Calculated properties

Task: estimate the DFT (PBE) result for a 2D sheet of CuF2 (strained -1.2% along both in-plane axes).
Answer: electron affinity 6.86 eV

Q: What does GW (G₀W₀@LDA) give for HfPtS4 (P2/m) (+1.2% (100) biaxial strain) (remark: doubtful: the step to a band edge, which was taken from another method's bands, may not hold here)?
A: The theoretical band gap is 1.31 eV.

Task: estimate the r2SCAN meta-GGA result for delta-AuSn.
Answer: lattice constant a 4.358 Å, lattice constant c 5.599 Å, density 11.39 g/cm³ and mean distance to the nearest neighbour 2.839 Å
Experiment gives AuSn (P63/mmc) a = 4.314, c = 5.512 Å (NiAs type) and a density of 11.6 g/cm³ (NiAs type).

Task: estimate the r²SCAN+D3(BJ) result for PbSnP2 (R3m) (+3% (0001) biaxial strain).
Answer: energy relative to the unstrained cell 15.34 meV/atom and mean in-plane stress, positive in tension 2.558 GPa

Task: estimate the r2SCAN meta-GGA result for TaNbAs2 (Imm2) (+0.5% (001) biaxial strain).
Answer: volume 17.6 Å³/atom

Q: What does DFT (PBE) give for a 2D sheet of CdHgBr4 (uniaxially strained in-plane by +0.8%, normal to a shortest lattice vector)?
A: The lattice constant a is 4.081 Å, the lattice constant b is 7.169 Å, the mean distance to the nearest neighbour is 2.835 Å, the height between the outermost atoms is 3.159 Å, the shortest distance from Br to its first shell of neighbours is 2.821 Å and the longest distance from Br to its first shell of neighbours is 2.903 Å.

Task: estimate the r2SCAN meta-GGA result for BaSrPt2O6 (P-6m2).
Answer: theoretical band gap 2.03 eV

Task: estimate the DFT (PBEsol) result for InGaSbBi (R3m) (-1.5% (10-10) biaxial strain).
Answer: density of states within about 0.2 eV of the Fermi level 0.089 states/eV per atom, energy relative to the unstrained cell 3.464 meV/atom and mean in-plane stress, positive in tension -1.107 GPa

Q: What does DFT (PBE) give for YScTa2O8 (C2)?
A: The volume is 11.9 Å³/atom.

Q: What does DFT (PBEsol) give for monoclinic GaAlO3 (C2/m) (-3% (001) biaxial strain)?
A: The mean electron effective mass is 0.32 m_e.

Q: What does MEAM (force field) give for PtFe (R-3m) (shear strain of +1.5% between the [0001] and [1-100] directions)?
A: The energy relative to the unstrained cell is 0.572 meV/atom and the shear stress is 0.896 GPa.

Task: estimate the DFT (PBE) result for KLaSn2O6 (P4/mmm).
Answer: mean electron effective mass 0.20 m_e

Task: estimate the r2SCAN meta-GGA result for C54 RuAl2.
Answer: bulk modulus 184 GPa

Q: What does DFT (PBEsol) give for c-ZrO2?
A: The theoretical smallest direct gap is 3.766 eV.
In the lab, ZrO2 (monoclinic, P21/c) shows a smallest direct gap of 5.3 eV (electron energy loss spectroscopy).

Task: estimate the SCAN result for H2NiO2 (P3m1) (remark: not the ground state).
Answer: largest spin moment on one atom 1.672 μB
Measurements on H2NiO2 (beta, brucite type, P-3m1) find an ordered moment of 2 μB (powder, for Ni, neutron diffraction).

Q: What does DFT (PBE) give for a 2D sheet of Cd2AsBr (uniaxially strained in-plane by +0.8%, normal to a shortest lattice vector) (remark: doubtful: the k-mesh, or the interpolation on it, may be too coarse)?
A: The energy relative to the unstrained cell is -0.119 meV/atom and the uniaxial stress, positive in tension is 0.085 N/m.

Q: What does HSE06 hybrid DFT give for BaTiO3 (Pm-3m) (on the lattice of PbTiO3)?
A: The theoretical smallest direct gap is 3.318 eV.
In experiments on unstrained BaTiO3 (Pm-3m), the band gap is 3.41 eV (thermal gap from high-temperature equilibrium conductivity (above 600 C), conductivity minimum vs PO2).

Q: What does PET-OMat-S+D3(BJ) (machine-learned potential) give for Ga2PAs (P3m1) (shear strain of +3% between the [11-20] and [1-100] directions)?
A: The energy relative to the unstrained cell is 2.502 meV/atom and the shear stress is 1.264 GPa.

Task: estimate the DFT (PBEsol) result for cubic perovskite CaTiO3.
Answer: mean electron effective mass 0.53 m_e

Q: What does PBE0 give for Sn2CSi5 (Cmm2) (remark: doubtful: the k-points may have missed a band edge, or a crossing of bands)?
A: The theoretical smallest direct gap is 0.412 eV.

Q: What does DFT (PBE) give for Al2InN3 (I4/mmm)?
A: The volume is 10.2 Å³/atom.

Task: estimate the PET-MAD-S 1.6 (machine-learned potential) result for YSc3Al3N7 (R3m) (+1.2% (0001) biaxial strain).
Answer: volume 10.6 Å³/atom

Task: estimate the DFT (PBE) result for PbSi4Ge5 (I-4m2).
Answer: volume 23.9 Å³/atom

Task: estimate the DFT (PBE) result for Ba3HfTi2O9 (Pmm2) (+1.6% (001) biaxial strain) (remark: doubtful).
Answer: hole mass (harmonic mean over directions) 1.313 m_e